MACE-MPA-0 (machine-learned potential) gives trigonal C3GeSi3Sn (P3m1) (ε_[1-100] = -1%, uniaxial) (remark: doubtful: it relaxed to a cell whose proportions differ from the given one's by over 8%) an E(ε) − E(0) of 0.579 meV atom⁻¹ and a σ (uniaxial, tension positive) of -1.298 GPa.
LDA predicts that trigonal Cd2Sb2Sr (P-3m1) has an electronic density of states near the Fermi level (within about 0.2 eV) of 0.035 states/eV per atom.
r2SCAN gives orthorhombic AuTh (Cmcm) an a-axis length of 3.852 Å, a unit-cell parameter b of 11.81 Å, a length of lattice vector c of 4.587 Å, a crystallographic density Dx of 13.66 g/cc, an average nearest-neighbor distance of 3.018 Å and a shortest Au nearest-neighbour distance of 2.926 Å.
Experimentally, LiNbO3 (R-3c) has a = 5.138, c = 13.499 Å (diffraction). Experimentally, LiNbO3 (point group 3m, R3c) has a density of 4.7 g/cm³ (single crystal). PBEsol gives paraelectric lithium metaniobate an a-axis length of 5.184 Å, a length of lattice vector c of 13.64 Å, a crystallographic density Dx of 4.642 g/cc, an average nearest-neighbor distance of 1.972 Å, a shortest Nb nearest-neighbour distance of 1.979 Å and a maximum first-shell bond length around niobium of 1.979 Å.
PBEsol gives trigonal Co2NiSi6 (P-3m1) (-0.5% equibiaxial strain in (0001)) (remark: doubtful) an E(ε) − E(0) of 0.683 meV atom⁻¹.
PBE predicts that tetragonal ordered NaCl0.75Br0.25 (I4/mmm) (+1.5% equibiaxial strain in (100)) has a volume of 24.6 Å^3/atom.
r2SCAN predicts that NaFeAs2O7 (C2) has a net magnetization of 0.00 Bohr magnetons per atom.
RPBE gives monoclinic PdSi4Ti3 (Pm) a volume of 15.3 Å^3/atom.
PBEsol predicts that tetragonal lead titanium oxide (P4mm) (remark: doubtful) has an electron effective mass m* of 0.77 m₀.
Experiment gives Mg0.25Zn0.75O (alloy, P63mc) a band gap of 3.83 eV (film, optical absorption). HSE06@PBE predicts that trigonal ordered Mg0.25Zn0.75O (P3m1) (-1% equibiaxial strain in (0001)) has a theoretical VBM–CBM gap of 3.00 eV.
PBEsol predicts that triclinic ordered Mg0.75Zn0.25Ge0.5Si0.5N2 (P1) has a volume of 11.1 Å^3/atom.
PBE gives rhombohedral ordered In1.5Ga0.5O3 (R3) an E_form of -1.55 eV/atom.
PBEsol gives orthorhombic ordered CdS0.25Se0.5Te0.25 (Pmm2) an E_form of -0.51 eV/atom.
PET-OMat-S (machine-learned potential) gives a two-dimensional (2D) nanosheet of ordered WSe1.5Te0.5 (in-plane uniaxial ε = -1.5%, ⊥ shortest lattice translation) an E(ε) − E(0) of 2.343 meV atom⁻¹ and a uniaxial stress (tension positive) of -1.516 N/m.
MACE-MPA-0+D3(BJ) (machine-learned potential) predicts that tetragonal H4Li2Pd (I4/mmm) (remark: without LO-TO splitting) has a highest phonon wavenumber at q = 0 (without LO–TO splitting) of 1824 cm-1.
Experimentally, CuCl (F-43m) has a bulk modulus of 39.3 GPa (sphalerite). MACE-MPA-0 (machine-learned potential) predicts that nantokite (copper monochloride) has a bulk modulus K of 37 GPa.